Relaxed structures from a DFT study of interstitial Cu in La2O3 (Ia-3)

They can include metastable forms and reference structures, such as a clean host or a free molecule. Learned potentials proposed many of the starting structures, and made any amorphous part.

A periodic cell (CuLa64O96, charge +1), relaxed in r2SCAN:
161
Lattice="-11.3787 -11.3787 0 -11.3787 0 -11.3787 0 -11.3787 -11.3787" pbc="T T T"
O -12.992 -12.889 -21.614
O -15.921 -15.51 -21.294
O -18.545 -18.247 -21.177
Cu -10.883 -11.061 -20.253
La -14.553 -17.084 -19.914
La -13.914 -11.412 -19.898
La -17.062 -14.233 -19.591
La -11.408 -8.382 -19.538
O -18.519 -15.911 -18.658
O -9.954 -10.239 -18.743
O -15.594 -12.557 -18.649
O -18.215 -21.18 -18.537
O -15.903 -18.66 -18.534
O -12.513 -12.943 -18.545
O -21.174 -18.524 -18.22
O -15.472 -15.612 -18.228
O -12.989 -9.888 -18.222
La -14.213 -19.583 -17.072
La -17.058 -17.07 -17.074
La -19.894 -14.546 -17.075
La -14.218 -13.909 -17.064
La -17.057 -11.379 -17.074
La -8.515 -8.857 -17.074
La -11.415 -11.364 -17.029
O -15.481 -21.291 -15.904
O -18.658 -18.544 -15.923
O -12.957 -15.608 -15.909
O -9.802 -12.83 -15.925
O -15.486 -9.913 -15.906
O -12.531 -18.652 -15.604
O -18.214 -15.49 -15.607
O -15.892 -12.97 -15.613
O -10.203 -9.778 -15.637
O -12.535 -7.266 -15.602
O -15.602 -18.226 -15.485
O -21.279 -15.908 -15.485
O -9.911 -15.909 -15.486
O -12.837 -12.538 -15.491
O -7.147 -10.204 -15.493
La -17.058 -19.902 -14.551
La -11.369 -14.226 -14.556
La -19.571 -17.065 -14.225
La -13.885 -17.073 -14.222
La -14.543 -11.37 -14.229
La -8.852 -11.378 -14.234
La -3.187 -11.38 -14.238
La -13.894 -5.692 -14.219
La -11.366 -19.908 -13.909
La -17.047 -14.227 -13.904
La -5.692 -14.228 -13.896
La -11.367 -8.524 -13.902
O -12.862 -21.582 -12.981
O -9.913 -18.247 -12.958
O -15.592 -15.91 -12.968
O -18.508 -12.544 -12.967
O -7.137 -12.522 -12.971
O -12.825 -10.214 -12.979
O -9.902 -6.844 -12.97
O -21.543 -13.027 -12.878
O -10.204 -12.962 -12.853
O -12.53 -15.482 -12.849
O -15.892 -9.794 -12.848
O -4.495 -9.757 -12.82
O -6.843 -7.268 -12.85
O -12.538 -4.096 -12.845
O -15.461 -12.843 -12.551
O -9.778 -9.913 -12.557
O -12.958 -18.545 -12.522
O -18.64 -15.599 -12.529
O -7.274 -15.608 -12.544
O -4.098 -12.84 -12.545
O -12.947 -7.149 -12.541
La -8.565 -19.62 -11.364
La -17.045 -17.079 -11.39
La -11.366 -17.051 -11.389
La -14.207 -14.549 -11.381
La -19.878 -13.907 -11.389
La -8.521 -13.886 -11.385
La -17.032 -11.377 -11.402
La -11.363 -11.376 -11.388
La -5.677 -11.378 -11.382
La -14.204 -8.863 -11.385
La -2.819 -8.879 -11.377
La -8.524 -8.206 -11.383
La -11.366 -5.688 -11.395
La -14.246 -3.202 -11.383
O -9.778 -15.595 -10.222
O -12.947 -12.841 -10.225
O -18.611 -9.924 -10.234
O -7.249 -9.913 -10.227
O -15.485 -7.162 -10.228
O -4.069 -7.17 -10.233
O -9.79 -4.205 -10.219
O -10.243 -18.622 -9.905
O -15.9 -15.488 -9.921
O -18.205 -12.968 -9.916
O -6.826 -12.956 -9.923
O -12.524 -9.794 -9.924
O -10.206 -7.267 -9.926
O -12.832 -15.91 -9.797
O -9.901 -12.536 -9.803
O -15.587 -10.223 -9.801
O -4.171 -10.208 -9.804
O -0.927 -9.974 -9.83
O -7.132 -6.848 -9.8
O -12.842 -4.558 -9.798
O -9.947 -1.118 -9.784
La -11.367 -14.219 -8.865
La -17.046 -8.528 -8.881
La -5.674 -8.531 -8.869
La -11.404 -2.899 -8.865
La -8.848 -17.05 -8.543
La -19.429 -11.393 -8.536
La -13.88 -11.38 -8.538
La -8.191 -11.376 -8.541
La -8.85 -5.694 -8.541
La -3.182 -5.671 -8.535
La -11.368 -8.535 -8.213
La -5.662 -2.862 -8.196
O -15.593 -12.535 -7.27
O -9.905 -10.219 -7.281
O -12.834 -6.853 -7.274
O -7.15 -4.528 -7.275
O -10.203 -15.479 -7.152
O -6.829 -9.795 -7.163
O -4.534 -7.264 -7.157
O -1.487 -6.782 -7.241
O -10.222 -4.114 -7.161
O -12.527 -12.965 -7.149
O -7.261 -12.842 -6.858
O -12.955 -9.913 -6.853
O -9.782 -7.153 -6.859
O -4.103 -4.219 -6.843
O -7.234 -1.474 -6.839
La -11.373 -17.037 -5.665
La -14.211 -13.889 -5.692
La -11.37 -11.373 -5.694
La -8.522 -8.863 -5.704
La -2.862 -8.193 -5.674
La -11.369 -5.699 -5.694
La -5.696 -5.69 -5.686
La -8.535 -3.174 -5.693
La -5.667 -0.003 -5.673
O -9.785 -12.842 -4.545
O -7.275 -7.153 -4.527
O -1.581 -4.221 -4.527
O -10.202 -9.792 -4.236
O -6.854 -4.103 -4.228
O -4.521 -1.585 -4.226
O -12.831 -12.529 -4.085
O -7.142 -10.223 -4.117
O -4.236 -6.847 -4.094
La -11.369 -14.241 -3.195
La -5.696 -8.536 -3.169
La -8.832 -11.386 -2.873
La -8.208 -5.697 -2.843
O -4.24 -4.545 -1.592
O -6.878 -7.301 -1.451
O -9.818 -9.963 -1.188
La -11.452 -11.498 -0.205
La -5.706 -5.709 -0.007

A periodic cell (CuLa64O96, charge +3), relaxed in r2SCAN:
161
Lattice="-11.3787 -11.3787 0 -11.3787 0 -11.3787 0 -11.3787 -11.3787" pbc="T T T"
O -12.916 -12.723 -21.67
O -18.505 -18.163 -21.189
O -15.517 -15.053 -21.037
La -13.866 -11.237 -20.038
Cu -14.225 -14.225 -19.916
La -14.585 -17.212 -19.793
La -17.301 -14.314 -19.588
La -11.363 -8.527 -19.574
O -15.402 -12.975 -19.104
O -12.933 -13.398 -18.796
O -18.602 -15.994 -18.596
O -9.943 -10.278 -18.636
O -18.241 -21.145 -18.535
O -15.904 -18.718 -18.502
O -21.193 -18.56 -18.216
O -15.531 -15.723 -18.162
O -12.971 -9.978 -18.233
La -11.378 -17.046 -17.086
La -8.539 -8.879 -17.064
La -11.394 -5.695 -17.055
La -14.214 -19.623 -17.015
La -17.114 -17.142 -17.02
La -19.945 -14.583 -17.028
La -11.361 -11.339 -17.004
La -14.326 -14.041 -16.911
O -15.498 -21.299 -15.897
O -18.698 -18.567 -15.866
O -12.974 -15.625 -15.881
O -9.824 -12.834 -15.926
O -15.503 -9.921 -15.937
O -12.522 -18.632 -15.622
O -18.235 -15.514 -15.587
O -15.976 -12.941 -15.647
O -12.879 -12.584 -15.56
O -10.291 -9.837 -15.624
O -12.551 -7.28 -15.582
O -21.296 -15.914 -15.473
O -9.918 -15.903 -15.494
O -7.181 -10.234 -15.493
O -15.622 -18.268 -15.447
La -17.099 -19.94 -14.523
La -11.377 -14.236 -14.548
La -19.587 -17.072 -14.203
La -13.906 -17.089 -14.2
La -14.562 -11.369 -14.231
La -8.862 -11.392 -14.212
La -3.162 -11.35 -14.245
La -13.889 -5.699 -14.215
La -11.349 -19.88 -13.925
La -17.081 -14.228 -13.886
La -5.691 -14.203 -13.905
La -11.396 -8.545 -13.882
O -12.824 -21.552 -12.999
O -9.887 -18.209 -12.956
O -15.613 -15.901 -12.97
O -18.53 -12.53 -12.973
O -7.152 -12.537 -12.96
O -12.858 -10.214 -12.982
O -10.238 -12.957 -12.858
O -21.589 -12.929 -12.859
O -15.901 -9.787 -12.864
O -9.951 -6.817 -12.911
O -12.536 -15.485 -12.839
O -4.547 -9.808 -12.826
O -6.877 -7.278 -12.822
O -12.473 -4.127 -12.801
O -15.476 -12.832 -12.573
O -4.095 -12.816 -12.569
O -9.8 -9.907 -12.558
O -12.948 -18.521 -12.549
O -18.657 -15.593 -12.536
O -7.246 -15.609 -12.53
O -12.948 -7.147 -12.508
La -14.124 -3.026 -11.543
La -8.53 -19.563 -11.383
La -17.068 -17.059 -11.373
La -11.38 -17.061 -11.376
La -14.222 -14.55 -11.38
La -19.88 -13.862 -11.419
La -8.574 -13.906 -11.401
La -17.055 -11.373 -11.388
La -11.397 -11.385 -11.375
La -5.693 -11.396 -11.368
La -14.23 -8.867 -11.375
La -2.854 -8.818 -11.431
La -8.524 -8.229 -11.365
La -11.323 -5.748 -11.412
O -9.798 -15.606 -10.208
O -12.975 -12.835 -10.214
O -18.634 -9.883 -10.232
O -7.273 -9.936 -10.217
O -15.481 -7.09 -10.218
O -4.115 -7.148 -10.229
O -9.841 -4.217 -10.218
O -10.206 -18.676 -9.911
O -15.904 -15.489 -9.918
O -18.208 -12.952 -9.933
O -6.904 -13.015 -9.922
O -12.547 -9.785 -9.923
O -1.165 -9.727 -9.946
O -10.226 -7.262 -9.914
O -12.841 -15.91 -9.794
O -9.931 -12.532 -9.806
O -15.609 -10.196 -9.802
O -4.23 -10.204 -9.781
O -7.162 -6.855 -9.787
O -9.844 -1.072 -9.85
O -13.047 -4.095 -9.35
La -11.391 -14.222 -8.854
La -17.086 -8.54 -8.874
La -5.693 -8.514 -8.864
La -11.147 -2.756 -8.866
La -8.906 -17.087 -8.525
La -19.541 -11.352 -8.542
La -13.902 -11.378 -8.523
La -8.231 -11.373 -8.55
La -8.838 -5.698 -8.524
La -3.167 -5.691 -8.539
La -11.378 -8.557 -8.207
La -5.677 -2.847 -8.213
O -15.604 -12.539 -7.272
O -9.908 -10.216 -7.283
O -12.841 -6.864 -7.291
O -1.461 -6.874 -7.262
O -7.139 -4.537 -7.267
O -6.844 -9.808 -7.157
O -10.165 -4.054 -7.153
O -10.239 -15.494 -7.133
O -12.541 -12.959 -7.147
O -4.526 -7.285 -7.144
O -7.227 -12.852 -6.854
O -9.797 -7.132 -6.856
O -7.268 -1.459 -6.862
O -12.954 -9.918 -6.837
O -4.093 -4.233 -6.849
La -14.221 -13.896 -5.684
La -17.064 -11.382 -5.694
La -11.38 -11.384 -5.692
La -5.748 -11.32 -5.655
La -8.548 -8.838 -5.707
La -2.844 -8.202 -5.692
La -5.677 -5.684 -5.694
La -8.496 -3.159 -5.678
O -9.789 -12.851 -4.533
O -7.272 -7.161 -4.513
O -1.591 -4.235 -4.492
O -7.12 -10.247 -4.16
O -10.193 -9.787 -4.247
O -6.833 -4.106 -4.216
O -4.529 -1.577 -4.231
O -12.833 -12.542 -4.094
O -4.214 -6.853 -4.086
La -11.364 -14.215 -3.18
La -5.675 -8.521 -3.184
La -8.859 -11.372 -2.867
La -8.21 -5.673 -2.863
O -4.193 -4.48 -1.513
O -6.78 -7.225 -1.445
O -9.747 -9.875 -1.205
La -5.71 -5.721 -0.066
La -11.329 -11.301 -0.05

A periodic cell (CuLa64O96, charge -1), relaxed in r2SCAN:
161
Lattice="-11.3787 -11.3787 0 -11.3787 0 -11.3787 0 -11.3787 -11.3787" pbc="T T T"
O -12.84 -12.827 -21.779
O -16.088 -15.607 -21.31
O -18.551 -18.258 -21.175
La -14.586 -17.076 -19.909
Cu -14.219 -14.232 -19.922
La -13.865 -11.375 -19.919
La -17.072 -14.215 -19.553
La -11.376 -8.526 -19.579
O -18.564 -15.908 -18.651
O -9.896 -10.193 -18.654
O -18.212 -21.184 -18.524
O -15.922 -18.674 -18.529
O -12.358 -12.837 -18.519
O -15.621 -12.354 -18.526
O -21.16 -18.527 -18.225
O -12.959 -9.881 -18.227
O -15.607 -15.618 -18.049
La -14.236 -19.584 -17.063
La -17.102 -17.083 -17.058
La -11.405 -17.04 -17.094
La -19.922 -14.558 -17.067
La -14.219 -13.862 -17.066
La -11.369 -11.342 -17.051
La -8.52 -8.864 -17.062
La -11.372 -5.698 -17.062
La -17.088 -11.369 -17.03
O -15.474 -21.306 -15.896
O -18.677 -18.556 -15.862
O -12.962 -15.579 -15.908
O -9.774 -12.836 -15.889
O -15.487 -9.896 -15.878
O -12.545 -18.631 -15.617
O -18.254 -15.483 -15.587
O -15.909 -12.959 -15.57
O -10.172 -9.769 -15.581
O -12.536 -7.288 -15.61
O -15.611 -18.247 -15.463
O -21.3 -15.913 -15.471
O -9.928 -15.902 -15.505
O -12.839 -12.524 -15.463
O -7.134 -10.238 -15.479
La -11.375 -14.211 -14.553
La -17.064 -19.926 -14.535
La -19.583 -17.074 -14.211
La -13.9 -17.056 -14.232
La -14.557 -11.375 -14.212
La -8.845 -11.383 -14.211
La -3.167 -11.389 -14.211
La -13.889 -5.694 -14.233
La -11.384 -19.895 -13.913
La -17.066 -14.228 -13.893
La -5.692 -14.232 -13.896
La -11.373 -8.548 -13.893
O -12.836 -21.575 -12.983
O -9.934 -18.208 -12.97
O -15.603 -15.911 -12.957
O -18.523 -12.534 -12.977
O -12.834 -10.235 -12.953
O -9.891 -6.896 -12.986
O -21.569 -12.962 -12.861
O -7.141 -12.543 -12.946
O -12.538 -4.109 -12.877
O -12.541 -15.471 -12.844
O -10.207 -12.973 -12.83
O -15.913 -9.783 -12.834
O -4.525 -9.814 -12.831
O -6.831 -7.281 -12.823
O -7.293 -15.609 -12.562
O -12.963 -7.173 -12.564
O -12.973 -18.519 -12.548
O -18.642 -15.613 -12.523
O -4.108 -12.865 -12.54
O -15.483 -12.841 -12.522
O -9.788 -9.935 -12.52
La -8.55 -19.586 -11.387
La -11.386 -17.063 -11.385
La -14.225 -14.553 -11.375
La -19.901 -13.891 -11.384
La -8.521 -13.901 -11.369
La -22.721 -11.36 -11.39
La -17.071 -11.377 -11.382
La -11.371 -11.39 -11.371
La -5.665 -11.403 -11.355
La -14.219 -8.866 -11.377
La -2.837 -8.863 -11.383
La -8.522 -8.223 -11.375
La -17.08 -5.726 -11.397
La -11.363 -5.699 -11.414
La -5.683 -5.699 -11.368
La -14.23 -3.204 -11.388
O -9.798 -15.604 -10.221
O -12.962 -12.848 -10.216
O -18.666 -9.924 -10.224
O -7.256 -9.928 -10.216
O -15.49 -7.189 -10.22
O -4.095 -7.157 -10.211
O -9.774 -4.229 -10.233
O -10.235 -18.646 -9.924
O -15.906 -15.488 -9.91
O -18.212 -12.965 -9.917
O -6.849 -12.96 -9.892
O -12.537 -9.802 -9.913
O -1.149 -9.774 -9.919
O -10.202 -7.294 -9.922
O -12.831 -4.705 -9.918
O -12.846 -15.909 -9.795
O -9.914 -12.548 -9.782
O -15.607 -10.237 -9.793
O -4.204 -10.22 -9.798
O -7.142 -6.862 -9.784
O -9.88 -1.159 -9.8
La -11.381 -14.23 -8.859
La -17.073 -8.547 -8.867
La -5.68 -8.549 -8.857
La -11.372 -2.848 -8.895
La -8.862 -17.07 -8.54
La -19.581 -11.381 -8.53
La -13.895 -11.383 -8.536
La -8.207 -11.376 -8.526
La -8.863 -5.694 -8.546
La -3.172 -5.691 -8.528
La -11.393 -8.524 -8.21
La -5.686 -2.844 -8.206
O -15.598 -12.543 -7.271
O -9.93 -10.21 -7.285
O -12.868 -6.849 -7.272
O -1.461 -6.836 -7.271
O -7.154 -4.527 -7.287
O -10.233 -15.488 -7.152
O -12.538 -12.964 -7.155
O -4.533 -7.272 -7.153
O -10.218 -4.107 -7.179
O -6.873 -9.775 -7.147
O -12.976 -9.914 -6.853
O -9.816 -7.141 -6.856
O -7.295 -12.839 -6.839
O -4.104 -4.225 -6.849
O -7.266 -1.467 -6.848
La -14.217 -13.898 -5.689
La -11.385 -11.373 -5.696
La -8.552 -8.845 -5.695
La -2.852 -8.208 -5.689
La -5.695 -5.683 -5.695
La -8.544 -3.168 -5.703
La -5.679 -0.008 -5.682
O -9.802 -12.835 -4.546
O -7.283 -7.133 -4.55
O -1.581 -4.229 -4.544
O -10.24 -9.787 -4.245
O -6.859 -4.094 -4.241
O -4.523 -1.597 -4.224
O -12.843 -12.537 -4.108
O -7.179 -10.168 -4.082
O -4.234 -6.835 -4.112
La -11.377 -14.219 -3.174
La -5.698 -8.518 -3.172
La -8.862 -11.371 -2.861
La -8.224 -5.683 -2.862
O -4.229 -4.543 -1.607
O -6.899 -7.296 -1.488
O -9.771 -9.891 -1.21

A periodic cell (CuLa64O96, charge -3), relaxed in r2SCAN:
161
Lattice="-11.3787 -11.3787 0 -11.3787 0 -11.3787 0 -11.3787 -11.3787" pbc="T T T"
La -11.375 -11.323 -22.677
O -13.02 -12.841 -21.68
O -15.939 -15.482 -21.298
O -18.537 -18.225 -21.156
La -14.556 -17.044 -19.92
La -13.839 -11.381 -19.915
Cu -10.74 -11.4 -19.902
La -17.081 -14.212 -19.582
La -11.358 -8.615 -19.638
O -18.548 -15.902 -18.645
O -15.682 -12.527 -18.644
O -18.12 -21.174 -18.521
O -15.902 -18.649 -18.533
O -12.796 -13.217 -18.497
O -9.725 -10.076 -18.516
O -21.151 -18.476 -18.203
O -15.536 -15.63 -18.236
O -13.022 -9.917 -18.154
La -14.228 -19.578 -17.065
La -17.081 -17.079 -17.078
La -11.392 -17.057 -17.08
La -19.919 -14.553 -17.065
La -11.373 -11.438 -17.147
La -14.297 -13.938 -17.032
La -8.521 -8.852 -17.044
O -15.446 -21.295 -15.889
O -18.623 -18.505 -15.872
O -12.97 -15.643 -15.888
O -9.796 -12.858 -15.852
O -15.518 -9.891 -15.906
O -12.545 -18.66 -15.616
O -18.212 -15.471 -15.616
O -15.98 -12.899 -15.578
O -10.184 -9.785 -15.561
O -12.537 -7.26 -15.595
O -15.602 -18.224 -15.488
O -21.287 -15.899 -15.475
O -9.927 -15.919 -15.499
O -12.873 -12.597 -15.452
O -7.122 -10.231 -15.46
La -11.39 -14.225 -14.556
La -17.06 -19.919 -14.548
La -14.539 -11.36 -14.258
La -19.579 -17.066 -14.225
La -13.898 -17.067 -14.22
La -8.875 -11.379 -14.232
La -3.158 -11.39 -14.192
La -13.896 -5.688 -14.222
La -11.391 -19.91 -13.894
La -17.06 -14.21 -13.899
La -5.705 -14.225 -13.902
La -11.374 -8.548 -13.916
O -12.87 -21.54 -12.995
O -9.924 -18.215 -12.955
O -15.601 -15.906 -12.959
O -7.175 -12.559 -12.962
O -18.502 -12.524 -12.986
O -12.839 -10.219 -12.955
O -9.909 -6.859 -12.975
O -21.562 -12.972 -12.891
O -4.599 -9.854 -12.87
O -15.885 -9.768 -12.854
O -12.536 -4.116 -12.854
O -12.542 -15.473 -12.829
O -10.239 -12.966 -12.824
O -6.839 -7.283 -12.833
O -12.965 -18.492 -12.557
O -18.62 -15.628 -12.579
O -15.444 -12.836 -12.558
O -7.29 -15.608 -12.538
O -4.135 -12.863 -12.544
O -9.803 -9.924 -12.521
O -12.968 -7.155 -12.546
La -11.386 -17.078 -11.371
La -5.712 -17.079 -11.385
La -14.226 -14.557 -11.381
La -19.899 -13.905 -11.403
La -8.549 -13.896 -11.384
La -17.039 -11.372 -11.4
La -11.387 -11.38 -11.386
La -5.694 -11.398 -11.372
La -14.212 -8.855 -11.389
La -2.916 -8.818 -11.416
La -8.544 -8.208 -11.386
La -11.382 -5.675 -11.371
La -5.704 -5.676 -11.368
La -14.218 -3.179 -11.376
La -8.572 -19.629 -11.334
O -18.55 -9.888 -10.272
O -9.806 -15.59 -10.219
O -12.971 -12.844 -10.217
O -7.307 -9.924 -10.226
O -15.478 -7.143 -10.231
O -4.156 -7.127 -10.21
O -9.773 -4.281 -10.243
O -1.408 -9.546 -9.959
O -10.228 -18.603 -9.906
O -15.898 -15.489 -9.915
O -18.121 -12.962 -9.924
O -6.884 -12.975 -9.91
O -12.53 -9.794 -9.916
O -10.234 -7.296 -9.921
O -9.728 -1.291 -9.949
O -12.849 -15.907 -9.787
O -9.931 -12.534 -9.792
O -15.567 -10.218 -9.801
O -4.301 -10.228 -9.802
O -7.169 -6.858 -9.805
O -12.872 -4.569 -9.826
La -11.383 -14.228 -8.867
La -17.046 -8.531 -8.878
La -5.704 -8.546 -8.866
La -11.358 -2.772 -8.811
La -8.878 -17.07 -8.528
La -19.467 -11.382 -8.531
La -13.888 -11.379 -8.535
La -8.222 -11.378 -8.538
La -8.877 -5.693 -8.542
La -3.173 -5.713 -8.526
La -11.385 -8.531 -8.205
La -5.661 -2.848 -8.193
O -15.563 -12.539 -7.266
O -9.932 -10.225 -7.28
O -12.853 -6.853 -7.284
O -7.156 -4.531 -7.296
O -10.232 -15.463 -7.153
O -12.525 -12.963 -7.155
O -6.886 -9.781 -7.159
O -4.558 -7.275 -7.151
O -1.489 -6.817 -7.247
O -10.229 -4.165 -7.168
O -12.971 -9.913 -6.852
O -7.31 -12.834 -6.849
O -9.811 -7.171 -6.849
O -4.095 -4.236 -6.838
O -7.162 -1.492 -6.799
La -14.205 -13.902 -5.683
La -17.035 -11.384 -5.667
La -11.385 -11.378 -5.685
La -5.701 -11.358 -5.698
La -8.551 -8.859 -5.687
La -2.84 -8.201 -5.693
La -5.711 -5.676 -5.687
La -0.003 -5.703 -5.701
La -8.578 -3.123 -5.747
O -9.799 -12.834 -4.552
O -7.293 -7.143 -4.534
O -1.587 -4.224 -4.523
O -10.239 -9.791 -4.244
O -6.863 -4.095 -4.235
O -4.5 -1.608 -4.216
O -12.836 -12.536 -4.114
O -7.176 -10.192 -4.106
O -4.249 -6.83 -4.095
La -11.37 -14.208 -3.157
La -5.704 -8.523 -3.171
La -8.875 -11.379 -2.838
La -8.223 -5.683 -2.85
O -4.25 -4.545 -1.599
O -6.866 -7.277 -1.459
O -9.797 -9.899 -1.213

A periodic cell (CuLa64O96, charge -2, atomic moments summing to 0.4 μB), relaxed in r2SCAN:
161
Lattice="-11.3787 -11.3787 0 -11.3787 0 -11.3787 0 -11.3787 -11.3787" pbc="T T T"
O -12.789 -12.851 -21.81
O -16.121 -15.659 -21.283
O -18.558 -18.266 -21.173
La -14.563 -17.05 -19.886
Cu -14.217 -14.232 -19.906
La -13.884 -11.405 -19.94
La -17.046 -14.197 -19.571
La -11.384 -8.533 -19.578
O -9.89 -10.183 -18.654
O -18.581 -15.917 -18.646
O -18.21 -21.179 -18.523
O -15.924 -18.676 -18.519
O -12.327 -12.79 -18.54
O -15.596 -12.327 -18.477
O -21.161 -18.524 -18.223
O -12.956 -9.867 -18.218
O -15.658 -15.597 -18.015
La -14.237 -19.586 -17.061
La -17.114 -17.084 -17.063
La -11.442 -17.004 -17.13
La -19.916 -14.557 -17.072
La -14.198 -13.884 -17.086
La -11.374 -11.335 -17.052
La -8.521 -8.861 -17.061
La -11.371 -5.697 -17.059
La -17.084 -11.374 -17.022
O -15.478 -21.307 -15.894
O -12.966 -15.575 -15.867
O -9.765 -12.832 -15.881
O -15.486 -9.89 -15.868
O -18.687 -18.56 -15.849
O -12.552 -18.622 -15.62
O -18.265 -15.483 -15.58
O -15.919 -12.955 -15.553
O -10.162 -9.761 -15.575
O -12.535 -7.286 -15.611
O -15.617 -18.254 -15.453
O -21.302 -15.912 -15.469
O -9.932 -15.895 -15.513
O -12.831 -12.522 -15.459
O -7.132 -10.242 -15.48
La -17.066 -19.932 -14.526
La -11.374 -14.209 -14.548
La -19.586 -17.074 -14.208
La -13.902 -17.055 -14.231
La -14.558 -11.382 -14.218
La -8.837 -11.381 -14.204
La -3.166 -11.387 -14.21
La -13.889 -5.684 -14.225
La -11.384 -19.888 -13.919
La -17.067 -14.226 -13.896
La -5.692 -14.233 -13.898
La -11.372 -8.549 -13.895
O -12.833 -21.567 -12.991
O -9.937 -18.201 -12.968
O -15.604 -15.908 -12.952
O -18.522 -12.531 -12.976
O -12.834 -10.237 -12.955
O -9.886 -6.908 -12.995
O -21.559 -12.962 -12.867
O -7.136 -12.548 -12.937
O -12.53 -4.111 -12.89
O -12.539 -15.467 -12.83
O -10.206 -12.969 -12.827
O -15.915 -9.781 -12.833
O -4.519 -9.82 -12.825
O -6.825 -7.278 -12.82
O -7.302 -15.612 -12.568
O -4.104 -12.868 -12.574
O -12.964 -7.178 -12.575
O -12.971 -18.515 -12.548
O -18.645 -15.612 -12.519
O -15.482 -12.841 -12.517
O -9.79 -9.938 -12.514
La -8.552 -19.587 -11.388
La -11.387 -17.064 -11.381
La -14.227 -14.551 -11.374
La -19.908 -13.889 -11.375
La -8.521 -13.902 -11.368
La -22.712 -11.363 -11.384
La -17.073 -11.373 -11.383
La -11.375 -11.391 -11.374
La -14.22 -8.863 -11.376
La -2.834 -8.86 -11.381
La -8.515 -8.231 -11.376
La -17.074 -5.734 -11.394
La -11.362 -5.694 -11.423
La -5.685 -5.694 -11.368
La -14.251 -3.186 -11.354
La -5.632 -11.436 -11.32
O -9.803 -15.604 -10.22
O -12.965 -12.849 -10.215
O -18.666 -9.924 -10.226
O -7.249 -9.932 -10.208
O -15.493 -7.204 -10.229
O -4.091 -7.145 -10.215
O -9.771 -4.238 -10.235
O -12.852 -4.742 -9.969
O -10.239 -18.647 -9.923
O -15.906 -15.484 -9.908
O -18.206 -12.964 -9.917
O -6.886 -12.964 -9.888
O -12.538 -9.805 -9.914
O -1.147 -9.772 -9.927
O -10.193 -7.303 -9.926
O -12.848 -15.908 -9.791
O -9.925 -12.542 -9.779
O -15.607 -10.24 -9.792
O -4.201 -10.184 -9.793
O -7.139 -6.862 -9.788
O -9.865 -1.151 -9.802
La -11.381 -14.23 -8.86
La -17.066 -8.539 -8.868
La -5.68 -8.547 -8.854
La -11.398 -2.871 -8.873
La -8.861 -17.068 -8.537
La -19.584 -11.38 -8.531
La -13.896 -11.381 -8.537
La -8.209 -11.375 -8.523
La -8.86 -5.695 -8.548
La -3.172 -5.689 -8.526
La -11.392 -8.524 -8.212
La -5.685 -2.841 -8.206
O -15.597 -12.541 -7.274
O -9.931 -10.209 -7.281
O -12.871 -6.889 -7.275
O -1.462 -6.83 -7.272
O -7.141 -4.529 -7.29
O -10.239 -15.485 -7.151
O -12.538 -12.965 -7.157
O -4.532 -7.266 -7.152
O -10.178 -4.103 -7.182
O -6.879 -9.766 -7.143
O -9.824 -7.136 -6.861
O -7.297 -12.83 -6.834
O -12.979 -9.925 -6.848
O -4.101 -4.221 -6.848
O -7.262 -1.464 -6.849
La -14.216 -13.895 -5.69
La -17.056 -11.382 -5.685
La -11.382 -11.375 -5.698
La -8.558 -8.837 -5.695
La -2.849 -8.209 -5.689
La -5.692 -5.68 -5.692
La -8.543 -3.166 -5.702
O -7.28 -7.13 -4.555
O -9.801 -12.833 -4.548
O -1.584 -4.227 -4.548
O -10.245 -9.788 -4.248
O -6.859 -4.096 -4.242
O -4.526 -1.598 -4.235
O -12.843 -12.535 -4.112
O -7.183 -10.157 -4.075
O -4.235 -6.831 -4.11
La -11.38 -14.218 -3.17
La -5.699 -8.516 -3.169
La -8.86 -11.369 -2.862
La -8.231 -5.683 -2.869
O -4.239 -4.544 -1.607
O -6.911 -7.303 -1.492
O -9.764 -9.885 -1.221
